Simulation summary

Formula  Space group  observed  Functional  Energy of formation [eV per atom]
rhombohedral InAgS  R-3m  -  GGA-PBEsol  0.01
tetragonal lead(II) tungstate  I41/amd  PbWO4 (I41/a): formation enthalpy -1121 kJ/mol (298 K, Kubaschewski's thermochemical tables)  HSE06 hybrid DFT  -1.87